Task: estimate the RPA@r2SCAN result for CaPtGe2 [R-3m].
Answer: enthalpy of formation -0.61 eV per atom

Task: estimate the SevenNet-0 (machine-learned potential) result for Hf<sub>2</sub>CSb [P6<sub>3</sub>/mmc].
Answer: enthalpy of formation -0.84 eV per atom

Q: What does MACE-MPA-0 (machine-learned potential) give for Sc<sub>2</sub>TaNbN<sub>4</sub>O<sub>2</sub> [Pm]?
A: The enthalpy of formation is -1.85 eV per atom.

Q: What does r2SCAN give for Li<sub>2</sub>MgCl<sub>4</sub> [Cmmm]?
A: The enthalpy of formation is -2.11 eV per atom.

Q: What does PET-MAD-S 1.6 (machine-learned potential) give for Sr4Sn3Si [Pmm2]?
A: The enthalpy of formation is -0.72 eV per atom.

Q: What does TM give for BaLaAlS<sub>4</sub> [P2<sub>1</sub>/m] (remark: doubtful: it includes the strain energy of another functional's geometry)?
A: The enthalpy of formation is -1.97 eV per atom.

Q: What does r2SCAN+rVV10 give for MoAl<sub>5</sub> [P321]?
A: The enthalpy of formation is -0.26 eV per atom.

Q: What does r2SCAN give for In3BAs4 [Amm2]?
A: The enthalpy of formation is -0.08 eV per atom.

Q: What does LDA give for CaLa2SnO6 [R-3]?
A: The enthalpy of formation is -3.24 eV per atom.

Task: estimate the MS0 result for LiAlS<sub>2</sub> [I-42d].
Answer: enthalpy of formation -1.48 eV per atom

Q: What does BEEF-vdW give for TaS<sub>2</sub> [R-3m]?
A: The enthalpy of formation is -1.06 eV per atom.
In the lab, TaS2 (P63/mmc) shows a formation enthalpy of -354 kJ/mol (powder, Kubaschewski's thermochemical tables).

Q: What does PET-OMat-S (machine-learned potential) give for Cr<sub>4</sub>Cd<sub>2</sub>CAs [P-3m1] (remark: not the ground state; doubtful: it relaxed to a cell whose proportions differ from the given one's by over 8%)?
A: The enthalpy of formation is 0.25 eV per atom.

Q: What does PBEsol give for Ag<sub>2</sub>HfWO<sub>6</sub> [Fm-3m]?
A: The enthalpy of formation is -1.89 eV per atom.

Task: estimate the SG4 result for Ta<sub>4</sub>MoTe<sub>10</sub> [R3m] (remark: doubtful: it includes the strain energy of another functional's geometry).
Answer: enthalpy of formation -0.33 eV per atom

Q: What does TM give for Mg6RuS6O2 [I4/mmm]?
A: The enthalpy of formation is -1.38 eV per atom.

Q: What does PBEsol give for CoPd<sub>2</sub>PtSe<sub>6</sub> [R-3]?
A: The enthalpy of formation is -0.27 eV per atom.